DFT results

Within MACE-MPA-0 (machine-learned potential), Ti4MgZnS8 (F-43m) is found to have a longitudinal speed of sound in a polycrystal of 6.055 km/s, a transverse speed of sound in a polycrystal of 2.874 km/s and an elastic Debye temperature of 360.0 K.

Within PBEsol, Ba5Bi3 (P63/mcm) (+1% uniaxial strain along [1-100]) (remark: doubtful) is found to have a density of states within about 0.4 eV of the Fermi level of 0.450 states/eV per atom.

Within PBE, a 2D form of Se2V is found to have a magnetic moment of 0.33 μB/atom.

As2In3N (Imm2) (+2% biaxial strain in the (001) plane) was studied in PBEsol, where its lattice constant a equals 4.101 Å, its lattice constant b equals 12.47 Å, its lattice constant c equals 5.500 Å, its density equals 6.003 g/cm³, its mean distance to the nearest neighbour equals 2.334 Å and its shortest distance from As to its first shell of neighbours equals 2.608 Å.

A 2D form of CaHI was studied in PBE+SOC (remark: doubtful), where its hole mass (harmonic mean over directions) equals 1.198 m_e.

Sn3SiO8 (C2/m) (on the lattice of Sn3GeO8) was studied in PW91, where its calculated band gap equals 0.46 eV.

Within WC, ordered PbZr0.5Ti0.5O3 (I4mm) is found to have a hole mass (harmonic mean over directions) of 0.502 m_e.

ordered Cd0.75Zn0.25Se0.25Te0.75 (R3m) was studied in PBEsol, where its calculated smallest direct gap equals 0.245 eV.

Within rSCAN, Ga6Y (Pm-3m) is found to have a formation energy of 0.43 eV/atom.

Within PBEsol, Ge5Si (P3m1) (+2% biaxial strain in the (0001) plane) is found to have a lattice constant a of 4.071 Å, a lattice constant c of 9.677 Å, a density of 4.679 g/cm³, a mean distance to the nearest neighbour of 2.447 Å, a shortest distance from Si to its first shell of neighbours of 2.410 Å and a longest distance from Si to its first shell of neighbours of 2.464 Å.

ordered Hf1.5Zr0.5N (Imma) was studied in r2SCAN, where its calculated band gap equals 0.00 eV.

Measurements on AuZn (Pm-3m) find a bulk modulus of 138.4 GPa (single crystal, from measured elastic constants). B2 AuZn (Pm-3m) was studied in PBEsol, where its bulk modulus equals 147 GPa.

Within LDA, MoPt5 (Cm) is found to have a calculated band gap of 0.00 eV.

Within MACE-MPA-0 (machine-learned potential), Pt5SnSi (P4/mmm) is found to have a formation energy of -0.54 eV/atom.

FeNiB2 (Imma) (+4.5% biaxial strain in the (001) plane) was studied in SevenNet-l3i5 (machine-learned potential), where its volume equals 8.5 Å³/atom.

Br4K2Pt (P4/mmm) (+2.4% biaxial strain in the (001) plane) was studied in PBEsol, where its electron effective mass equals 0.74 m_e.

Experimentally, CaF2 (Fm-3m) has a band gap of 12.0 eV. CaF2 (Pmc2_1) was studied in SCAN, where its calculated band gap equals 6.96 eV.

Pb3SSeTe (Imm2) was studied in PBE, where its formation energy equals -0.47 eV/atom.

NaRb3H4 (Pmmm) (+0.5% uniaxial strain along [010]) was studied in HSE06@PBE, where its calculated band gap equals 3.32 eV.

Within MACE-MPA-0 (machine-learned potential), Au7Zn (P2/m) (+1.5% uniaxial strain along [010]) is found to have a volume of 17.8 Å³/atom.

GaAlNP (Pmc21) was studied in PET-OMat-S (machine-learned potential), where its volume equals 15.4 Å³/atom.

Within AM05, Cl4CuNi (Cmmm) (remark: doubtful: it relaxed to a cell whose proportions differ from the given one's by over 8%) is found to have a magnetic moment of 0.18 μB/atom.

O15Pb5V4Zr (Pmm2) was studied in PBE+U, where its largest spin moment on one atom equals 1.040 μB.

Within r²SCAN+D3(BJ), ordered Hg0.5Zn0.5Se (P3m1) is found to have an electron effective mass of 0.05 m_e.